{"formula": "ZrAuAl", "sg": "P63/mmc", "case": "ε_[11-20] = -1.5%, uniaxial", "xc": "PET-OMAD-S (machine-learned potential)", "volume [Å³ per atom]": 17.8}
{"formula": "ordered AsSbS1.5Te1.5", "sg": "R-3m", "xc": "rVV10", "volume [Å³ per atom]": 26.9}
{"formula": "ordered MgTe0.75Se0.25", "sg": "P-43m", "xc": "DFT-r2SCAN", "volume [Å³ per atom]": 31.7}
{"formula": "Tl3Ga3SeS2Te3", "sg": "P1", "case": "P = 3 GPa", "xc": "rVV10", "volume [Å³ per atom]": 25.8}
{"formula": "MgBi2O6", "sg": "C2/m", "xc": "optB88-vdW", "volume [Å³ per atom]": 14.0}
{"formula": "ordered PtNiGe0.5Si0.5", "sg": "P4mm", "xc": "rev-vdW-DF2", "volume [Å³ per atom]": 13.3}
{"formula": "3R-tungsten disulfide", "sg": "R3m", "case": "ε_[11-20] = +2.4%, uniaxial", "xc": "GFN1-xTB (tight binding)", "remark": "doubtful: it relaxed to a cell whose proportions differ from the given one's by over 8%", "volume [Å³ per atom]": 17.2, "observed": "unstrained WS2 (R3m): volume 17.74 Å³/atom (diffraction)"}
{"formula": "Ba5Ga", "sg": "P4/mmm", "xc": "AM05", "volume [Å³ per atom]": 50.5}
{"formula": "ordered In0.8Ga0.2P0.4Sb0.6", "sg": "R3m", "case": "-1% (0001) biaxial strain", "xc": "DFT (LDA)", "volume [Å³ per atom]": 28.5}
{"formula": "ordered CdSe0.8Te0.2", "sg": "R3m", "xc": "DFT-HSE06", "volume [Å³ per atom]": 30.2}
{"formula": "ordered Cd0.6Zn0.4Se0.4Te0.6", "sg": "R3m", "xc": "r2SCAN+D3(BJ)", "volume [Å³ per atom]": 29.4}
{"formula": "FeCo4Al3", "sg": "P4/mmm", "xc": "DFT-r2SCAN", "volume [Å³ per atom]": 11.4}
{"formula": "BeCdGeTe4", "sg": "I-4", "xc": "r2SCAN0", "volume [Å³ per atom]": 30.3}
{"formula": "CSi3", "sg": "Cm", "xc": "DFT-PBEsol", "volume [Å³ per atom]": 14.4}
{"formula": "Mo5IrAl2", "sg": "P-4m2", "xc": "SevenNet-0 (machine-learned potential)", "volume [Å³ per atom]": 15.2}
{"formula": "famatinite-type Cu3AsSe4", "case": "ε_[001] = +0.8%, uniaxial", "xc": "DFT-r2SCAN", "volume [Å³ per atom]": 21.4}
{"formula": "Ba4N2HCl", "sg": "R-3m", "xc": "optPBE-vdW", "volume [Å³ per atom]": 26.1}
{"formula": "ordered ZnS0.5Te0.5", "sg": "C2", "xc": "Stillinger-Weber (force field)", "volume [Å³ per atom]": 24.2}
{"formula": "BaLaIn4", "sg": "P6/mmm", "xc": "DFT-HSE06", "remark": "doubtful: it relaxed to a cell whose proportions differ from the given one's by over 8%", "volume [Å³ per atom]": 32.3}
{"formula": "AgCuGa2Se4", "sg": "I-42m", "xc": "DFT-PBEsol", "volume [Å³ per atom]": 22.9}
{"formula": "Sr3Sc2O5Se", "sg": "P4/mmm", "xc": "MACE-MPA-0 (machine-learned potential)", "volume [Å³ per atom]": 16.9}
{"formula": "ordered LaSc0.5In0.5N2", "sg": "P4/mmm", "xc": "PET-MAD-S 1.6 (machine-learned potential)", "volume [Å³ per atom]": 15.5}
{"formula": "As2SSe2", "sg": "R-3m", "xc": "r2SCAN+D3(BJ)", "volume [Å³ per atom]": 22.0}
{"formula": "PbTi2O5", "sg": "Pmmn", "case": "P = 4.5 GPa", "xc": "PET-MAD-S 1.6+D3(BJ) (machine-learned potential)", "volume [Å³ per atom]": 11.5}